First-principles data

Q: What does PBE give for Cs2FBr (P4/mmm)?
A: The mass per unit volume is 4.515 g/cm³, the mean nearest-neighbor separation is 3.455 angstrom, the a-axis lattice constant is 4.022 angstrom, the c-axis lattice parameter is 8.291 angstrom and the ⟨d⟩ from the F site to its 8 NNs is 3.385 angstrom.

Experimentally, Mg0.5Zn0.5O (alloy, P63mc) has a band gap of 4.5 eV (film).
Task: estimate the r2SCAN result for ordered Mg0.5Zn0.5O (P3m1) (at a pressure of 6 GPa).
Answer: calculated band gap Eg 2.44 eV

Q: What does r2SCAN give for V3Sb2 (R-3m)?
A: The E_form is -0.21 eV/atom.

Task: estimate the PBEsol result for Ag4CuAl5 (P-6m2) (sheared by +3.38% between the [11-20] and [0001] axes).
Answer: mean nearest-neighbor separation 2.669 angstrom, distance from silver to the closest atom in its first coordination shell 2.729 angstrom and largest Ag–ligand distance in the first coordination shell 2.898 angstrom

Task: estimate the PBEsol result for anatase-type ZrO2 (remark: doubtful).
Answer: direction-averaged hole mass mh (harmonic mean) 1.190 m₀

Task: estimate the r2SCAN result for Co2PtNiSi4 (Pm) (+1.2% [010] uniaxial strain).
Answer: volume 12.6 Å3/atom

Q: What does PBE+U give for EuOs4P12 (Im-3)?
A: The largest local magnetic moment (spin contribution) is 6.610 Bohr magnetons.

Task: estimate the PBE result for Sn2GeSeTe2 (P3m1) (remark: without LO-TO splitting).
Answer: highest optical phonon frequency at Γ 161 cm⁻¹